Computed values

1. HfOsAl (Pnma): r2SCAN formation energy -0.58 eV per atom
2. Ni(OH)2 (Pmn21, No. 31): r2SCAN formation energy -1.06 eV per atom; vs measured: Ni(OH)2 (P-3m1): formation enthalpy -133 kcal/mol (291 K, solution calorimetry)
3. Ag2BaTe2 (I4/mmm, No. 139), non-spin-polarized: r²SCAN+rVV10 volume 28.8 Å³ per atom
4. BaSi3P2Se4 (C2, No. 5): r2SCAN formation energy -0.78 eV per atom
5. K5BiO5 (C2/m, No. 12): r2SCAN formation energy -1.34 eV per atom
6. EuAuIn2 (Cmcm, No. 63): r2SCAN formation energy -0.65 eV per atom
7. Li3BiHgS4 (Cm, No. 8): r²SCAN+rVV10 volume 21.4 Å³ per atom
8. Li3Ni4F18 (P321, No. 150): r²SCAN+U largest atomic moment 1.88 μB, magnetisation 0.13 T, size of the spin polarisation at Fermi level 99 %, lead of parallel spins over the best other order 7 meV per magnetic atom
9. Li2BeSiO4 (I-42m, No. 121): r²SCANh volume 8.5 Å³ per atom; vs measured: Li2BeSiO4 (Pc): volume 8.88 Å³/atom (diffraction)
10. BaAuAs (I41md, No. 109): r2SCAN density 8.25 g/cm³, energy above competing phases 43 meV/atom, cohesive energy 3.82 eV/atom, states at Fermi level 0.03 per eV per atom
11. FeNiBe6 (Pmmm, No. 47): r2SCAN formation energy -0.20 eV per atom
12. CaYAlO4 (I4mm, No. 107): G₀W₀@r²SCAN calculated excess of the least direct gap over the band gap by G0W0, before the exciton 0.62 eV
13. SrLu2O4 (Fd-3m, No. 227): r²SCAN+U calculated least direct gap 3.91 eV
14. Tm2Pt (Pnma, No. 62): PBE density 12.26 g/cm³, energy above competing phases -44 meV/atom, states at Fermi level 0.87 per eV per atom
15. Ta6W2Ir (R-3): r2SCAN density 17.94 g/cm³, energy above competing phases 93 meV/atom, cohesive energy 8.06 eV/atom, states at Fermi level 0.54 per eV per atom
16. K2NiCl6 (P63mc, No. 186): r²SCAN+rVV10 volume 23.5 Å³ per atom
17. TlFeS2 (Ima2, No. 46): r2SCAN formation energy -0.56 eV per atom
18. KMn4P3 (P4/mmm, No. 123): r²SCAN+rVV10 formation energy -0.63 eV per atom
19. BaDy2PdO5 (P4/mbm, No. 127): HSE06 (remark: 4f levels left out) calculated band gap 4.01 eV
20. AgBiSCl2 (Cmcm): PBE volume 25.1 Å³ per atom; vs measured: volume 24.02 Å³/atom (diffraction)
21. Cs2CuGaCl6 (Fm-3m, No. 225): r²SCAN+rVV10 magnetic moment 0.00 μB per atom
22. Cs4PbO4 (Cmcm): r2SCAN magnetic moment 0.00 μB per atom
23. BrCl (Cmcm): HSE06 calculated least direct gap 3.08 eV
24. HfAu (P4/nmm, No. 129): r2SCAN volume 19.3 Å³ per atom
25. FrRbAl2F8 (P4/mmm, No. 123): r2SCAN formation energy -3.59 eV per atom
26. sulvanite-type Cu3TaSe4: r²SCANh calculated least direct gap 2.93 eV, density 6.23 g/cm³, energy above competing phases -110 meV/atom
27. Li4SeS2 (P4mm, No. 99): r2SCAN density 2.09 g/cm³, energy above competing phases 121 meV/atom, cohesive energy 3.28 eV/atom
28. CsRb2BiF6 (P21): r2SCAN electronic permittivity by r2SCAN 2.23
29. Cs2LiScBr6 (Fm-3m, No. 225): diffusion Monte Carlo on cohesion (with LDA's fixed nodes) cohesive energy by diffusion Monte Carlo 3.57 eV per atom
30. URh2B4 (Immm, No. 71), non-spin-polarized: r2SCAN calculated band gap 0.00 eV
31. Hg2GeS4 (I-4, No. 82): r²SCAN+rVV10 density 6.13 g/cm³, energy above competing phases 5 meV/atom, cohesive energy 2.85 eV/atom
32. PtAu2Cl4 (C2/m, No. 12): r²SCAN+rVV10 calculated band gap 1.78 eV